DFT results

Formula	Space group	Case	lab value	Theory	Remark	Result
Mg2C3	Pnnm, orthorhombic	-1% biaxial strain in the (001) plane	Mg2C3 (Pnnm): a = 5.279 Å (powder X-ray diffraction, on the paper's own axes); unstrained Mg2C3 (Pnnm): density = 2.204 g/cm³ (X-ray)	HSE	-	length of lattice vector a 5.213 Å; b lattice parameter 6.331 Å; lattice constant c 3.748 Å; volumetric mass density 2.272 g/cc; average nearest-neighbor distance 1.661 Å; minimum first-shell coordination distance d_min of Mg 2.177 Å
Zr2PtS6	P-3m1, trigonal	-	-	r²SCAN+D3(BJ)	-	V/N 21.2 Å³ per atom
RbCoO2	P63/mmc, hexagonal	-	-	GGA-PBEsol	doubtful	εs 12.1
TiNb3Se8	P-3m1, trigonal	-	-	LDA	-	heat of formation -0.95 eV/atom
TaNiPd	Pmmn	-	-	GGA-PBEsol	-	V/N 14.2 Å³ per atom
Ba4CoAu	C2/m	on the lattice of Ba4PtAu	-	LDA	doubtful: the average over energy may be far from the value at the Fermi level itself, and can even change the other way	density of states N(E) averaged over approximately EF ± 0.2 eV 0.644 states/eV per atom
Ga3Al3Sb2PAs3	Cm	-	-	r²SCAN	-	hole effective mass mh* harmonically averaged over directions 0.193 m0
YV2Al4	I4/mmm, tetragonal	-	-	GGA-PBEsol	-	heat of formation -0.35 eV/atom
Co2Ga2Ge	P-3m1, trigonal	-1% biaxial strain in the (0001) plane	-	N12	-	density of states N(E) averaged over approximately EF ± 0.2 eV 0.612 states/eV per atom; strain-induced change in total energy 2.699 meV/atom; ⟨σ∥⟩ (tension positive) -3.102 GPa
BClBrI	P21/m	-1% biaxial strain in the (010) plane	-	HSE06+D3	-	maximum first-shell bond length around chlorine 1.728 Å
Sr4Te3S	Pm-3m, cubic	-	-	r²SCAN	-	length of lattice vector a 6.572 Å; volumetric mass density 4.477 g/cc; average nearest-neighbor distance 3.286 Å
LuGaO3	C2/m	-	-	mBJ	-	CBM effective mass 0.46 m0
Rb2CaSe2O8	R-3m	-	-	HSE	-	incompressibility 39 GPa
Ti2MnRu3	P4/mmm, tetragonal	-	-	mBEEF	doubtful: it includes the strain energy of another functional's geometry	heat of formation -0.58 eV/atom
LiSc2BiO6	R3, rhombohedral	-2.25% biaxial strain in the (0001) plane	-	PET-OMAD-S (machine-learned potential)	-	V/N 11.6 Å³ per atom
W3TaS6Te2	Imm2	-	-	r²SCAN+D3(BJ)	-	density of states N(E) averaged over approximately EF ± 0.4 eV 0.293 states/eV per atom
Mn2Ir4TlAl	P4/mmm, tetragonal	-	-	PBEsol+DMFT	not the ground state	largest screened d-shell local moment in the paramagnetic phase 3.722 Bohr magnetons; instantaneous d-shell moment (maximum over sites) 3.856 Bohr magnetons
WMo2S2Se4	P3m1, trigonal	-	-	PBEsol+DMFT	-	largest screened d-shell local moment in the paramagnetic phase 0.006 Bohr magnetons; instantaneous d-shell moment (maximum over sites) 1.751 Bohr magnetons
Ni	Fm-3m	-	shear modulus = 77 GPa, Young's modulus = 207 GPa (fcc, average), C11 = 247 GPa (cubic, single crystal, 298 K)	GGA-PBEsol	-	density of states N(E) averaged over approximately EF ± 0.2 eV 1.666 states/eV per atom; average vF 2.832 10⁵ m/s; spin polarization near EF -80.31 %; G_Hill 107.5 GPa; Young's modulus (Voigt–Reuss–Hill average) 278.4 GPa; single-crystal elastic constant C11 315.2 GPa
NbCo2	P63/mmc, hexagonal	+0.8% biaxial strain in the (0001) plane	-	rVV10	-	magnetic moment 0.23 μ_B/atom
In2Ga2As3Sb	Fmm2	-	-	SevenNet-0 (machine-learned potential)	-	G_Hill 18.49 GPa; Young's modulus (Voigt–Reuss–Hill average) 48.83 GPa; Poisson's ratio (Hill) 0.320; theoretical Vickers hardness (Hv, empirical model) 2.792 GPa; longitudinal sound speed in the polycrystalline material 3.644 km s⁻¹; transverse acoustic velocity vT in polycrystalline form 1.873 km s⁻¹
Cd5S4Se	I4/m, tetragonal	+2% uniaxial strain along [001]	-	HSE	-	strong optical absorption onset E_onset at 10 μm⁻¹ 3.144 eV; R(589 nm) 24.91 %; refractive index at 589 nm 2.993; imaginary refractive index (589 nm) 0.005; refractive index at 193 nm 1.658; imaginary refractive index (193 nm) 1.992
W3FeS4	P-1, triclinic	-	-	r²SCAN+rVV10	doubtful: it includes the strain energy of another functional's geometry	heat of formation -0.54 eV/atom
U3Si	I4/mmm, tetragonal	started as Fmmm	U3Si (I4/mcm): formation enthalpy = -22 kcal/mol, or -0.239 eV/atom (298 K)	PET-OMat-S (machine-learned potential)	-	heat of formation -0.26 eV/atom